K₂Zn₂O₃ (P2₁/c, monoclinic) by r2SCAN shifted to the HSE06 gap => long-wavelength refractive index 1.81, electronic part of the relative permittivity (ε_el) 3.29, n(589 nm) 1.87, birefringence in the long-wavelength limit 0.028, birefringence (λ = 589 nm) 0.031, ν_d 18
FrK₂TaPo₄ (I4̄2m, tetragonal) by r2SCAN+rVV10 shifted to the HSE06 gap => long-wavelength refractive index 2.49, electronic part of the relative permittivity (ε_el) 6.19, n(589 nm) 3.01, birefringence in the long-wavelength limit 0.032, birefringence (λ = 589 nm) 0.074, threshold energy for direct absorption of 1 per micrometer 1.63 eV
RbInP2Se7 (C2) by r2SCAN+rVV10 shifted to the HSE06 gap => long-wavelength refractive index 2.47, electronic part of the relative permittivity (ε_el) 6.10, n(589 nm) 2.75, birefringence in the long-wavelength limit 0.105, birefringence (λ = 589 nm) 0.245, threshold energy for direct absorption of 1 per micrometer 2.26 eV
Rb₂CoCrSe₄ (Fddd, orthorhombic) by r2SCAN+rVV10 shifted to the HSE06 gap => long-wavelength refractive index 2.65, electronic part of the relative permittivity (ε_el) 7.03, n(589 nm) 2.60, birefringence in the long-wavelength limit 0.807, birefringence (λ = 589 nm) 0.683, threshold energy for direct absorption of 1 per micrometer 1.28 eV
HfSnBr6 (P-31c) by r2SCAN+rVV10 shifted to the HSE06 gap => long-wavelength refractive index 2.15, electronic part of the relative permittivity (ε_el) 4.61, n(589 nm) 2.28, birefringence in the long-wavelength limit 0.142, birefringence (λ = 589 nm) 0.206, ν_d 11
Cs₂MnGeBr₆ (Fm3̄m, cubic) by r2SCAN+U+rVV10 shifted to the HSE06 gap => long-wavelength refractive index 2.09, electronic part of the relative permittivity (ε_el) 4.37, n(589 nm) 2.21, ν_d 11, threshold energy for direct absorption of 1 per micrometer 3.11 eV, computed optical absorption onset relative to E_g 0.33 eV
CeCdBr₆ (C2/m, monoclinic) by r2SCAN+rVV10 shifted to the HSE06 gap => long-wavelength refractive index 2.10, electronic part of the relative permittivity (ε_el) 4.40, n(589 nm) 2.32, birefringence in the long-wavelength limit 0.098, birefringence (λ = 589 nm) 0.171, threshold energy for direct absorption of 1 per micrometer 2.47 eV
CrN (Immm) by r2SCAN shifted to the HSE06 gap => long-wavelength refractive index 3.62, electronic part of the relative permittivity (ε_el) 13.1, n(589 nm) 4.79, threshold energy for direct absorption of 1 per micrometer 1.91 eV, computed optical absorption onset relative to E_g 0.44 eV, threshold energy for direct absorption of 10 per micrometer 2.11 eV [observed: CrN (Fm-3m): refractive index = 1.6 (film, at 248 nm), electronic permittivity = 15 (film, 300 K, far-infrared ellipsometry)]